Calculated properties

Calculations on δ-AlO(OH) [#31] with DFT-PBE yield a calculated band gap Eg of 5.64 eV.
With DFT-r2SCAN, we obtain for Y2RhPd [Fm-3m] a calculated band gap Eg of 0.00 eV.
Calculations on MgV2O6 [#139] with r²SCAN+U yield a calculated band gap Eg of 3.33 eV.
Calculations on KCuThTe3 [Cmcm] with DFT-HSE06 yield a calculated band gap Eg of 1.64 eV.
With DFT-HSE06, we obtain for Rb2CaTiF6 [Fm-3m] a calculated band gap Eg of 1.99 eV.
Calculations on CdNi4Mn7F24 [#149] with DFT-HSE06 yield a calculated band gap Eg of 4.22 eV.
With DFT-HSE06, we obtain for PbPdCl6 [R-3m] a calculated band gap Eg of 1.60 eV.
Calculations on tetragonal CsHF2 with DFT-r2SCAN yield a calculated band gap Eg of 7.33 eV.
With r²SCAN+U, we obtain for MnCr2O7 [R-3] a calculated band gap Eg of 1.26 eV.
Calculations on V7O15 [#1] with DFT-HSE06 yield a calculated band gap Eg of 2.03 eV.
With r²SCAN+rVV10, we obtain for Cs2Nb3Cl9 [#12] a calculated band gap Eg of 1.20 eV.
Calculations on Pb(OH)3 [#146] with r²SCAN+rVV10 yield a calculated band gap Eg of 2.55 eV.
Calculations on RbZnP3O9 [#146] with DD-r²SCANH with spin-orbit coupling yield a calculated band gap Eg of 9.64 eV.
With DFT-HSE06, we obtain for Ga2HfTe4 [#166] a calculated band gap Eg of 0.45 eV.
With DFT-HSE06, we obtain for ThI2Cl2 [#109] a calculated band gap Eg of 3.44 eV.
Calculations on MgPdAs [#62] with DFT-r2SCAN yield a calculated band gap Eg of 0.00 eV.
Calculations on Ba3Ca3InBi2 [#189] with DFT-PBE yield a calculated band gap Eg of 0.00 eV.
Calculations on NaBeP [#129] (start: r²SCAN) with GW (G₀W₀@r²SCAN) yield a calculated band gap Eg of 2.72 eV.
Calculations on CaTaF7 [Imm2] with DFT-HSE06 yield a calculated band gap Eg of 7.69 eV.
Calculations on NaB5C [P4/nmm] with DFT-PBE yield a calculated band gap Eg of 1.43 eV.
Calculations on AsIO6 [#148] with DFT-HSE06 yield a calculated band gap Eg of 2.84 eV.
With DFT-HSE06, we obtain for PI3Cl2 [#59] a calculated band gap Eg of 2.42 eV.
With r²SCANh, we obtain for monoclinic Cu2SiS3 [Cc] a calculated band gap Eg of 2.39 eV. Measurements on it find a band gap of 2.56 eV (powder).
With DFT-r2SCAN, we obtain for CdS2O7 [#1] a calculated band gap Eg of 4.84 eV.
With DFT-HSE06, we obtain for Ba4Se3Cl2 [#166] a calculated band gap Eg of 3.35 eV.
Calculations on TaSCl [#160] with DFT-HSE06 yield a calculated band gap Eg of 1.30 eV.
Calculations on SrCO3 [#155] with DFT-HSE06 yield a calculated band gap Eg of 6.36 eV.
Calculations on LuAlO3 [R-3c] with DFT-HSE06 yield a calculated band gap Eg of 6.96 eV.
Calculations on LuZrNi2Sn2 [#160] with DFT-r2SCAN yield a calculated band gap Eg of 0.00 eV.
Calculations on BaWO4 [#141] with DFT-HSE06 yield a calculated band gap Eg of 6.16 eV.
With DFT-r2SCAN, we obtain for AgInTe2 [#123] a calculated band gap Eg of 0.00 eV. As measured, AgInTe2 (I-42d) has a band gap of 1.03 eV.
Calculations on CoGaS3 [#36] with DFT-HSE06 yield a calculated band gap Eg of 1.38 eV.